Compound & Symmetry & Case & Functional & Result & measured \\
\hline
Br2 Sn1 & P-3m1 & - & r2SCAN+rVV10 & density 4.57 g/cm3; cohesive energy of the solid 2.92 eV atom⁻¹ & Br2 Sn1 (Pnma): density = 4.923 g/cm³, cohesive energy = 193 kcal/mol (298 K) \\
Ba3 O9 Sr1 Ta2 & P321 & - & r²SCAN & shear modulus μ 49 GPa; elastic modulus 128 GPa & - \\
Au1 Na1 S1 & Fddd & - & HSE06 & calculated smallest valence-to-conduction band separation at the same k-point 2.99 eV & - \\
N2 Ti1 Zn1 & P3m1 & - & HSE06, on the structure from r2SCAN, of the electrons alone, at long wavelengths & refractive index n (HSE06) 2.993; HSE06-calculated refractive-index anisotropy Δn 0.419 & - \\
Dy1 Ge2 Ni1 & Immm & - & PBE & cell volume per atom 18 Å^3/atom & volume = 18.22 Å³/atom (293 K, diffraction) \\
Bi1 Mg1 Ni1 O6 Rb1 & P312 & - & HSE06 & calculated electronic band gap 3.4 eV & - \\
Cu1 F4 K2 & I4/mmm & - & r2SCAN+rVV10 & cell volume per atom 15 Å^3/atom & volume = 15.64 Å³/atom (diffraction) \\
Hf1 P1 V1 & Pnma & ion: V, by: vacancy, directions: 1 & a learned potential (on structures that it relaxed and DFT didn't) & V vacancy migration barrier along the lowest-energy path (machine-learning potential) 2.11 eV & - \\